DFT results

Crystal  Symmetry  System  Functional  Result  experiment
NaCl-type RbBr  -  S dopant on a Br site, 25% S doping  SCAN  theoretical largest eigenvalue gap in the neighborhood of the Fermi level 3.756 eV; theoretical HOMO-LUMO gap 0.000 eV  undoped RbBr (rocksalt, Fm-3m): band gap 7.4 eV
TaNbRu2  P4/mmm  (110) surface, 6.5 Å film  PET-OMat-S (machine-learned potential)  specific surface energy 2.4 J/m^2  -
rhombohedral InAlPSb  R3m, no. 160  (112̄0) surface, d_slab = 6.5 Å  HSE06@PBE  ionization potential (IP) 5.4 eV  -
orthorhombic ordered TiGa₀.₅Al₀.₅  Pmmm, no. 47  in-plane biaxial strain of +1%, (001)-oriented, i.e. {100} in the tetragonal setting  PBEsol  mean density of states in a window of roughly ±0.4 eV centred on EF 0.822 states/eV per atom  -
monoclinic WMoS₂Se₂  Cm, no. 8  nanosheet, 1L nanosheet  LDA  ionization potential (IP) 5.7 eV  -
orthorhombic Ga₃AsSb₂  Imm2, no. 44  (010) surface, d_slab = 19.3 Å  LDA  electron affinity 4.7 eV  -
rhombohedral ordered ZnS₀.₆Se₀.₄  R3m, no. 160  (112̄0) surface, d_slab = 3.9 Å  PET-MAD-S 1.6 (machine-learned potential)  specific surface energy 0.4 J/m^2  -
tetragonal Cs₂MnH₅F  I4mm, no. 107  -  PBE  electron band mass 3.90 m_0  -
trigonal Al₂GaN₃ (aluminum gallium nitride)  P3m1, no. 156  Cd dopant on an Al site (site 1 of 4), 1/16 substitution  r2SCAN+rVV10  theoretical largest eigenvalue gap in the neighborhood of the Fermi level 2.668 eV; theoretical HOMO-LUMO gap 0.000 eV  Al2GaN3 (alloy, P63mc): band gap 4.87 eV (film, optical transmittance and reflectance)
orthorhombic FeCoNi intermetallic  Imm2, no. 44  (010) surface, d_slab = 3.5 Å  LDA  specific surface energy 3.1 J/m^2  -
CoAl2  P-3m1  -  BLYP  magnetic moment 0.2 Bohr magnetons per atom  -
orthorhombic WSi₂ (tungsten silicide)  Immm, no. 71  neutral W vacancy, 27-atom supercell at -0.5% equibiaxial strain parallel to (100), Si-rich growth conditions  MACE-MPA-0 (machine-learned potential)  E_f 1.8 eV  -
WTe₂ (tungsten telluride)  -  nanosheet  PBEsol+SOC  electron affinity 3.6 eV  -
half-Heusler LiZnP  -  -  BLYP  mean atomic volume 17 Å³ per atom  volume 16.08 Å³/atom (diffraction)
WC-type NbN  P6̄m2, no. 187  -  revPBE  mean density of states in a window of roughly ±0.2 eV centred on EF 0.117 states/eV per atom  -
C54 TiSi₂  -  (001) surface, d_slab = 6.4 Å  LDA  mean density of states in a window of roughly ±0.2 eV centred on EF 0.939 states/eV per atom  -